Task: estimate the HSE06+D3 result for MgAl2Se4 (R-3m).
Answer: average volume per atom 22.9 A^3/atom

Task: estimate the r2SCAN+rVV10 result for Pb4 Pd5 (P-3m1, no. 164).
Answer: average volume per atom 20.8 A^3/atom

Q: What does band alignment (HSE06, as a correction to r2SCAN+rVV10) give for the (001) surface of Zn2P2SeS5 (C2/m) (against: water)?
A: The height of the HSE06 conduction band edge above the water reduction level at pH 7 is 0.58 eV, the E(O₂/H₂O) − E<sub>V</sub> (HSE06, pH 7) is 1.26 eV and the lesser of the H₂ and O₂ evolution margins in neutral water at the lowest-energy facet with the HSE06 hybrid functional is 0.58 eV.

Task: estimate the r2SCAN+rVV10 result for Ge1 Ti1 Zr1 (I4/mmm, no. 139).
Answer: formation enthalpy -0.85 eV atom⁻¹

Q: What does RPBE give for the (010) facet of Al1 Gd2 Ru2 (Cmce, no. 64)?
A: The ΔE‡(N<sub>2</sub>* dissociation, RPBE) is 1.16 eV, the dissociative adsorption barrier of gas-phase N<sub>2</sub> (RPBE) is 0.75 eV, the RPBE dissociative adsorption energy of N<sub>2</sub> (adjacent fragments) is -0.88 eV, the DFT-RPBE transition state energy for dissociative chemisorption of N<sub>2</sub> is 0.75 eV and the ΔE<sub>ads</sub> of undissociated N<sub>2</sub> at the RPBE level is -0.41 eV.

Q: What does hybrid DFT (HSE06) give for lithium gallate (Fd-3m, no. 227)?
A: The computed electronic band gap is 5.80 eV.
As measured, LiGaO2 (Pna21) has an optical gap of 5.6 eV (at an unstated temperature, on a sample made by ion exchange).

Task: estimate the PBEsol result for Si: silicon with 2 B and 1 N added, and 2 Si removed, in charge state −1, structure 5f5975.
Answer: energy difference ΔE with respect to the starting configuration -2.07 eV

Task: estimate the r2SCAN+rVV10 result for the (110) surface of half-Heusler LuPtBi (F-43m).
Answer: surface energy 1.35 J m-2

Q: What does DFT (r2SCAN) give for TaGa3 (I4/mmm)?
A: The formation enthalpy is -0.20 eV atom⁻¹.

Q: What does r2SCAN+D4 give for Ag2 Br6 Hf1 (R-3, no. 148)?
A: The average volume per atom is 28.9 A^3/atom.

Task: estimate the DFT-PBE result for the (110) facet of Ni1 Th2 (I4/mcm, no. 140) (no spin).
Answer: surface energy 1.36 J m-2

Task: estimate the r2SCAN result for Al-doped 4H-SiC (10^16 cm⁻³) grown at 2100 °C with an anion share of 1.
Answer: common logarithm of the number of holes per cubic centimeter 15.93, log10 of the compensating charge density in cm⁻³ 13.3 and dopant supersaturation -2.84 eV

Q: What does r2SCAN+rVV10 give for Cl13 Cs1 Li4 Pb2 (P-1, no. 2)?
A: The average volume per atom is 24.2 A^3/atom.

Task: estimate the DFT (r2SCAN) result for the (001) facet of rhodium(III) oxide(II).
Answer: surface energy 1.89 J m-2

Task: estimate the hybrid DFT (HSE06) result for Pt3 Rb2 S4 (Fmmm, no. 69).
Answer: computed smallest direct band-gap energy E<sub>g</sub>,dir 2.58 eV

Q: What does band alignment (HSE06, as a correction to r2SCAN+rVV10) give for the (201) facet of cadmium chloride (C2/m, no. 12) (against: Si)?
A: The CBO with respect to Si (HSE06) is -0.59 eV, the hole barrier height from Si (HSE06) is 3.87 eV and the lower of the electron and hole barrier heights from silicon calculated with HSE06 is -0.59 eV.